Computed values

LaRh2NiB [P4/mmm] | r2SCAN | average volume per atom: 14.8 Å^3/atom
ordered Ga0.5Al1.5PBi [R3m], biaxially strained by +1.5% in the (0001) plane | LDA | average volume per atom: 25.6 Å^3/atom
ordered AlP0.2As0.2Sb0.6 [Imm2], under an applied pressure of 1 GPa | HSE06 | average volume per atom: 25.7 Å^3/atom
IrGe [P63/mmc] | PBEsol | average volume per atom: 16.0 Å^3/atom [expt.: IrGe (Pnma): volume 15.37 Å³/atom (diffraction)]
Au2AgNiIn2 [P-4m2] | HSE06 | average volume per atom: 20.6 Å^3/atom
Al3B2As5 [Imm2] | HSEsol | average volume per atom: 18.5 Å^3/atom
InGeSb2 [R-3m] | LDA | average volume per atom: 25.0 Å^3/atom
VRhSb [F-43m], under an applied pressure of 7.5 GPa | MACE-MPA-0 (machine-learned potential) | average volume per atom: 17.8 Å^3/atom
Al8Ge [I4/mmm] | PET-MAD-S 1.6 (machine-learned potential) | average volume per atom: 16.2 Å^3/atom
wulfenite (PbMoO4) [I41/a], under an applied pressure of 6 GPa | PBEsol | average volume per atom: 13.7 Å^3/atom [expt.: PbMoO4 (I41/a) at ambient pressure: volume 14.90 Å³/atom (diffraction)]
tetragonal perovskite CsSrCl3 | r2SCAN | average volume per atom: 35.6 Å^3/atom
Zr2AgAl [Cmmm] | SG4 | average volume per atom: 18.9 Å^3/atom
SrO2 [C2/c], under an applied pressure of 2.5 GPa | PBEsol | average volume per atom: 14.3 Å^3/atom [expt.: SrO2 (I4/mmm) at ambient pressure: volume 13.76 Å³/atom (diffraction)]
KAuC2 [P42/mmc] | r2SCAN | average volume per atom: 24.7 Å^3/atom
AlSb [P42/mnm], -1.5% [110] uniaxial strain | LDA | average volume per atom: 29.7 Å^3/atom [expt.: unstrained AlSb (F-43m): volume 28.86 Å³/atom (diffraction)]
CoSi2N2S2 [C2/m], at 2 GPa | rVV10 | average volume per atom: 15.2 Å^3/atom